Calculated properties

| formula | symmetry | case | functional | result | expt. |
|---|---|---|---|---|---|
| TiSe2 | P21/m | - | mTASK | density of states within about 0.4 eV of the Fermi energy 0.192 states/eV per atom | - |
| Cu₂SiS₃ | Cmc2₁ | -3% (001) biaxial strain | vdW-DF | E_strained − E_unstrained 14.60 meV/atom; mean in-plane stress σ_∥ (positive = tensile) -4.189 GPa | - |
| HfVGa | P4/nmm | - | DFT-PBEsol | density of states within about 0.4 eV of the Fermi energy 0.863 states/eV per atom | - |
| LiTaSe₂ | P-6m2 | - | DFT-PBEsol | single-crystal elastic constant C44 -3.56 GPa | - |
| Sr₂Ir₂InSi | P4mm | - | WC | density of states within about 0.2 eV of the Fermi energy 0.491 states/eV per atom | - |
| Nb₃W₂Al | P4/mmm | at the lattice parameters of V₃W₂Al | DFT-r2SCAN | ρλ along the c-axis 10.38 10⁻¹⁶ Ω m² | - |
| Ru₂Rh | P-6m2 | - | PET-OMat-S (machine-learned potential) | enthalpy of formation 0.01 eV atom⁻¹ | - |
| tetragonal SrNbO₃ | - | - | DFT-PBEsol | mean atomic volume 12.9 Å3/atom | SrNbO3 (Pnma): volume = 13.07 Å³/atom (diffraction) |